Calculated properties

## BaRhSiO6 (P312)
MN15-L results
net spin moment: 0.31 Bohr magnetons per atom

## molybdenum vanadium carbide (Mo₂VC) (P6₃/mmc), on the lattice of Ti2VC
r²SCAN+D3(BJ) results
net spin moment: 0.22 Bohr magnetons per atom

## pyrochlore Lu₂V₂O₇, at 6 GPa
PBEsol results
net spin moment: 0.18 Bohr magnetons per atom
lab value: Lu2V2O7 (Fd-3m): net moment = 0.176 μB/atom (at 5 K, by magnetisation measurements, on a polycrystal)

## intermetallic IrAg₂Co₃ (P2/m)
r2SCAN results
net spin moment: 1.14 Bohr magnetons per atom

## intermetallic Cr₂Ni₃Pt₃ (Fmmm)
rev-vdW-DF2 results
net spin moment: 0.56 Bohr magnetons per atom

## MoTeS₄ (P2/m)
rVV10 results
remark: doubtful: it relaxed to a cell whose proportions differ from the given one's by over 8%
net spin moment: 0.12 Bohr magnetons per atom

## Re3Se4Te2 (P-3m1)
HSE06 results
net spin moment: 0.69 Bohr magnetons per atom

## intermetallic La₂Co₅NiCu₄ (Cmmm)
r2SCAN results
net spin moment: 0.60 Bohr magnetons per atom